DFT results

TiCuSn4 (P4/mcc), (101) surface, 4.2 Å film
functional: GGA-PBEsol
surface energy γ: 0.77 J/m2

F1 Li1 Na2 Te1 (P4/mmm)
functional: WC
bulk modulus B0: 35 GPa

(110)-oriented Ta1 Zn4 Zr5 surface (P4/mmm), 9.4 Å film
functional: MACE-MPA-0 (machine-learned potential)
surface energy γ: 1.59 J/m2

Ba2MgZn3Si4 (P-4m2)
functional: HSE
ΔHf: -0.28 eV atom⁻¹

Ge3 Ni4 Si1 Ti4 (Pm), iron on the nickel site (Fe_Ni) (site 1 of 4), 1 in 8
functional: r²SCAN
lattice parameter along the a axis: 6.211 Å
unit-cell edge length b: 3.705 Å
length of lattice vector c: 7.086 Å
⟨dNN⟩ (dopant site, 12-fold coordination): 2.663 Å
atomic volume change ΔΩ/Ω0: 0.476 %

(001)-oriented In2 Ir1 O6 surface (P42/mnm), 4.9 Å film
functional: LDA
remark: doubtful: it includes the strain energy of another functional's geometry
surface energy γ: 1.96 J/m2

Co5Cu2 (R-3m)
functional: r²SCAN
density of states within about 0.4 eV of the Fermi energy: 0.693 states/eV per atom
spin polarisation near the Fermi level: -61.90 %
maximum local spin moment: 1.889 μ_B

N2 P1 W3 (R32)
functional: HSE
density of states within about 0.4 eV of the Fermi energy: 0.443 states/eV per atom

(010)-oriented iridium diphosphide surface (P21/c), 14.5 Å film
functional: HISS
calculated energy band gap: 0.48 eV
experiment: bulk IrP2 (P21/c): optical gap = 1.1 eV (300 K, direct)

CuInTe2 (I-42d)
functional: HLE16
calculated widest band gap in the vicinity of the Fermi level: 0.864 eV
calculated energy of the lowest unoccupied state relative to the highest occupied state: 0.864 eV
experiment: band gap = 0.95 eV

NaLaTiO4 (P4/nmm), (100) surface, 3.7 Å film
functional: HSE12s
calculated energy band gap: 5.28 eV

(11-20)-oriented Ba1 Ca4 Sr2 surface (P3m1), 4.0 Å film
functional: GGA-PBEsol
surface energy γ: 0.48 J/m2